Simulation summary

RbNiRe2O8 (rubidium nickel rhenium oxide) (#147)
functional: PBE+U
unit-cell edge length a: 5.582 Å
cell length c: 8.004 Å

ordered NiGe0.125Si0.875 (#8), under biaxial strain of -1.5% in the (001) plane
functional: PBEsol
unit-cell edge length a: 10.96 Å
lattice parameter b: 6.586 Å
cell length c: 5.225 Å
ρ: 6.508 g/cc
average nearest-neighbour interatomic distance: 2.268 Å
minimum first-shell distance around Ni: 2.248 Å

In2Al2PAs3 (#25)
functional: PBEsol
unit-cell edge length a: 4.111 Å
lattice parameter b: 8.251 Å
cell length c: 5.824 Å
ρ: 4.535 g/cc
average nearest-neighbour interatomic distance: 2.472 Å

intermetallic ScFe3Mn3Sn6 (#183), under biaxial strain of +1.5% in the (0001) plane
functional: PBE
unit-cell edge length a: 5.487 Å
cell length c: 8.896 Å
ρ: 7.799 g/cc
average nearest-neighbour interatomic distance: 2.751 Å
minimum first-shell distance around Sn: 2.706 Å
longest Sn bond length in the first coordination shell: 3.020 Å

InAl2PAs2 (#44), under biaxial strain of +1.2% in the (010) plane
functional: PBE
unit-cell edge length a: 4.157 Å
lattice parameter b: 12.18 Å
cell length c: 5.875 Å
ρ: 3.903 g/cc
average nearest-neighbour interatomic distance: 2.454 Å
minimum first-shell distance around P: 2.385 Å

LiYV3O8 (lithium yttrium vanadium oxide) (#156)
functional: PBE+U
unit-cell edge length a: 5.894 Å
cell length c: 4.974 Å

Ba3TaTi2O9 (barium tantalum titanium oxide) (#123)
functional: PBE
unit-cell edge length a: 4.067 Å
cell length c: 12.30 Å
ρ: 6.797 g/cc
average nearest-neighbour interatomic distance: 2.172 Å
minimum first-shell distance around O: 1.970 Å
longest O bond length in the first coordination shell: 2.179 Å

Sc2In2AlGaN6 (Pm), +1% biaxial strain in the (010) plane
functional: PBE
unit-cell edge length a: 5.592 Å
lattice parameter b: 3.162 Å
cell length c: 7.751 Å
ρ: 6.060 g/cc
average nearest-neighbour interatomic distance: 2.191 Å
minimum first-shell distance around Sc: 2.192 Å

Hf3Ti3C4 (P3m1)
functional: r2SCAN
unit-cell edge length a: 3.187 Å
cell length c: 15.76 Å
ρ: 8.713 g/cc
average nearest-neighbour interatomic distance: 2.163 Å

BaSrHf2O6 (P4/mmm), +2.4% uniaxial strain along [110]
functional: PBEsol
unit-cell edge length a: 5.881 Å
cell length c: 4.113 Å
ρ: 7.916 g/cc
average nearest-neighbour interatomic distance: 2.217 Å
minimum first-shell distance around Sr: 2.768 Å
longest Sr bond length in the first coordination shell: 3.062 Å

tetragonal silver gallium sulfide, under biaxial strain of +2% in the (001) plane
functional: PBE
unit-cell edge length a: 5.887 Å
cell length c: 10.32 Å
ρ: 4.490 g/cc
average nearest-neighbour interatomic distance: 2.388 Å
minimum first-shell distance around Ag: 2.588 Å
longest Ag bond length in the first coordination shell: 2.588 Å
experiment: unstrained AgGaS2 (I-42d): a = 5.755 Å, density = 4.7 g/cm³

GdCo2Si2 (gadolinium cobalt silicide) (#139), +2.4% [001] uniaxial strain
functional: PBE
unit-cell edge length a: 3.870 Å
cell length c: 10.04 Å
ρ: 7.314 g/cc
average nearest-neighbour interatomic distance: 2.430 Å
minimum first-shell distance around Gd: 3.032 Å
longest Gd bond length in the first coordination shell: 3.170 Å
experiment: unstrained GdCo2Si2 (tetragonal ThCr2Si2 type, I4/mmm): a = 3.911, c = 9.803 Å (powder X-ray diffraction)

Mo4STe7 (P3m1), +1.2% biaxial strain in the (0001) plane
functional: rev-vdW-DF2
unit-cell edge length a: 3.529 Å
cell length c: 27.50 Å
ρ: 7.328 g/cc
average nearest-neighbour interatomic distance: 2.690 Å
minimum first-shell distance around Te: 2.729 Å
longest Te bond length in the first coordination shell: 2.748 Å

orthorhombic magnesium silicon nitride, -2% [100] uniaxial strain
functional: PBE
unit-cell edge length a: 5.203 Å
lattice parameter b: 6.555 Å
cell length c: 5.032 Å
ρ: 3.112 g/cc
average nearest-neighbour interatomic distance: 1.832 Å
minimum first-shell distance around Mg: 2.076 Å
experiment: MgSiN2 (Pna21): a = 5.271, b = 6.469, c = 4.984 Å (10 K, time-of-flight neutron powder diffraction, on the paper's own axes); unstrained MgSiN2 (Pna21): density = 3140 kg/m³, or 3.14 g/cm³ (ceramic, 300 K)

Na4Ag2Fe3O6 (sodium silver iron oxide) (#15)
functional: PBE+U
unit-cell edge length a: 11.98 Å
lattice parameter b: 12.99 Å
cell length c: 5.984 Å
β angle of the conventional unit cell: 116.2 °

ScCuMn2S4 (scandium copper manganese sulfide) (#123), at 2 GPa
functional: PBE
unit-cell edge length a: 4.358 Å
cell length c: 6.625 Å
ρ: 4.574 g/cc
average nearest-neighbour interatomic distance: 2.333 Å
minimum first-shell distance around Sc: 2.747 Å
longest Sc bond length in the first coordination shell: 2.747 Å

TiPtSi4 (titanium platinum silicide) (#38)
functional: PBEsol
unit-cell edge length a: 4.232 Å
lattice parameter b: 3.413 Å
cell length c: 11.71 Å
ρ: 6.974 g/cc
average nearest-neighbour interatomic distance: 2.570 Å

Mo4SSe3Te4 (#6), -1.6% [010] uniaxial strain
functional: r²SCAN+rVV10
unit-cell edge length a: 5.923 Å
lattice parameter b: 3.353 Å
cell length c: 13.66 Å
ρ: 7.121 g/cc
average nearest-neighbour interatomic distance: 2.564 Å
minimum first-shell distance around Se: 2.535 Å

Ti3Pt2CuAl6 (Imm2), +3% biaxial strain in the (010) plane
functional: LDA
unit-cell edge length a: 3.957 Å
lattice parameter b: 3.794 Å
cell length c: 23.97 Å
ρ: 7.007 g/cc
average nearest-neighbour interatomic distance: 2.669 Å
minimum first-shell distance around Pt: 2.602 Å

intermetallic TmV4Al8 (#139)
functional: PBE
unit-cell edge length a: 9.064 Å
cell length c: 5.233 Å

lanthanum oxychloride (LaOCl) (#129)
functional: PBEsol
unit-cell edge length a: 4.071 Å
cell length c: 6.839 Å
ρ: 5.578 g/cc
average nearest-neighbour interatomic distance: 2.612 Å
experiment: a = 4.119, c = 6.883 Å, density = 5.41 g/cm³

ordered WS1.25Se0.75 (#156), under biaxial strain of -3% in the (0001) plane
functional: PBE+D3(BJ)
unit-cell edge length a: 3.104 Å
cell length c: 25.03 Å
ρ: 9.003 g/cc
average nearest-neighbour interatomic distance: 2.424 Å
minimum first-shell distance around W: 2.391 Å
longest W bond length in the first coordination shell: 2.516 Å

In2PBr (#31), -1.5% [100] uniaxial strain
functional: PBE+D3(BJ)
unit-cell edge length a: 3.799 Å
lattice parameter b: 11.21 Å
cell length c: 5.517 Å
ρ: 4.813 g/cc
average nearest-neighbour interatomic distance: 2.662 Å
minimum first-shell distance around Br: 2.751 Å

ScNbSi2 (scandium niobium silicide) (#31)
functional: PBE
unit-cell edge length a: 3.686 Å
lattice parameter b: 6.951 Å
cell length c: 5.174 Å
ρ: 4.862 g/cc
average nearest-neighbour interatomic distance: 2.540 Å